Calculated properties

* α-gallium sesquioxide (R$\bar{3}$c, #167), at 2 GPa: DFT (PBE) calculated band gap 2.8 eV [experiment: Ga2O3 (α, corundum, R-3c) at ambient pressure: band gap 5.1 eV]
* In3GaAs2Sb2 (R3m), +1% uniaxial strain along [11-20], other dimensions held: vdW-DF-cx (remark: doubtful: so small a gap may close between the k-points) calculated band gap 0.0 eV
* W4Mo3N7 (P-6m2), -1.2% biaxial strain in the (11-20) plane: r2SCAN meta-GGA calculated band gap 0.0 eV
* Mg$_{3}$Al$_{2}$N$_{4}$ (C2/c, #15), +3% uniaxial strain along [001]: DFT (PBE) calculated band gap 2.5 eV
* GaAlPBi (Pmm2, #25), on the lattice of GaAlPSb: HSE06 hybrid DFT calculated band gap 0.5 eV
* AlGa3O6 (Cm), +1% biaxial strain in the (010) plane: DFT (PBE) calculated band gap 2.5 eV [experiment: Al0.5Ga1.5O3 (alloy, monoclinic beta, C2/m): band gap 5.15 eV (film, XPS energy loss onset)]
* Ge$_{8}$SSe$_{7}$ (Pm, #6), +3% biaxial strain in the (001) plane: HSE06@PBE calculated band gap 1.4 eV
* SnGe3Te4 (Cmmm): DFT-LDA calculated band gap 0.0 eV
* SnSiC$_{2}$ (P3m1, #156): HSE06@PBE calculated band gap 1.9 eV
* In$_{3}$Ga$_{4}$AlAs$_{8}$ (Pm, #6), +2% biaxial strain in the (001) plane: r2SCAN meta-GGA calculated band gap 0.3 eV
* tetragonal plumbous oxide, -1.5% biaxial strain in the (001) plane: HSE06 hybrid DFT calculated band gap 1.9 eV [experiment: unstrained PbO (tetragonal alpha-PbO (litharge), P4/nmm): band gap 1.8 eV (single crystal, reflectivity)]
* TiS2 (I-42d), at 1 GPa: DFT-LDA calculated band gap 1.2 eV [experiment: TiS2 (1T, P-3m1) at ambient pressure: band gap 0.17 eV]
* ferroelectric lithium metatantalate (R3c, #161), +2.4% biaxial strain in the (11-20) plane: HSE06@PBE calculated band gap 5.4 eV [experiment: unstrained LiTaO3 (R3c): band gap 4.7 eV]
* rhodium(IV) oxide (RhO$_{2}$) (Fm$\bar{3}$m, #225): r2SCAN meta-GGA calculated band gap 0.0 eV
* CsInCl$_{4}$ (P4$_{2}$/nmc, #137), -0.75% biaxial strain in the (001) plane: DFT (PBEsol) calculated band gap 3.8 eV
* MgHgS2 (R3m): PBE0@PBE calculated band gap 2.3 eV
* MgSnS$_{2}$ (P4/nmm, #129), at 4 GPa: HSE06@PBE calculated band gap 0.9 eV
* AlB$_{4}$N$_{3}$As$_{2}$ (Cm, #8), at 3 GPa: HSE06@PBE calculated band gap 0.7 eV
* YScGa$_{2}$O$_{6}$ (P$\bar{3}$m1, #164), +3% biaxial strain in the (10-10) plane: WC calculated band gap 2.3 eV
* LaYO3 (P-3m1), +1.2% biaxial strain in the (0001) plane: DFT (PBEsol) calculated band gap 3.6 eV
* WMoS$_{2}$Se$_{2}$ (P$\bar{6}$m2, #187): HSE06@PBE calculated band gap 1.0 eV [experiment: WMoS2Se2 (alloy, P63/mmc): optical gap 1.74 eV (nanostructure, UV-Vis absorbance)]
* AuCNS (P6$_{3}$mc, #186): DFT (PBE) calculated band gap 1.0 eV
* wurtzite magnesium monoxide, +3% biaxial strain in the (11-20) plane, other dimensions held: GW (G0W0 from PBE) calculated band gap 5.3 eV [experiment: unstrained MgO (Fm-3m): band gap 7.7 eV (approximate)]
* Hf$_{3}$ScTi$_{4}$Si$_{8}$ (Pm, #6): DFT (PBE) calculated band gap 0.0 eV
* GeSiO4 (Cmmm), on the lattice of SnSiO4: GW (G0W0 from PBE) calculated band gap 2.9 eV
* NbTiSiGe (Pmmm, #47), at 10 GPa: DFT (PBEsol) calculated band gap 0.0 eV
* wolframite-type ScTaO4 (P2/c), +0.8% biaxial strain in the (100) plane: vdW-DF-C09 calculated band gap 4.0 eV
* C40 CrSi2 (P6222), at 4.5 GPa: GW (G0W0 from PBE) calculated band gap 0.5 eV [experiment: CrSi2 (P6222) at ambient pressure: band gap 0.3 eV (300 K)]
* Hf$_{2}$Pd (I4/mmm, #139): DFT (PBEsol) calculated band gap 0.0 eV
* columbium carbide (NbC) (Fm$\bar{3}$m, #225), on the lattice of VC: AM05 calculated band gap 0.0 eV [experiment: unstrained NbC (NaCl type, Fm-3m): band gap 0 eV (a metal, no gap)]
* TaTi3Si4 (Pmmm), +2.4% biaxial strain in the (100) plane: DFT-LDA calculated band gap 0.0 eV
* NiCu$_{2}$Zn (P4/mmm, #123): optB86b-vdW calculated band gap 0.0 eV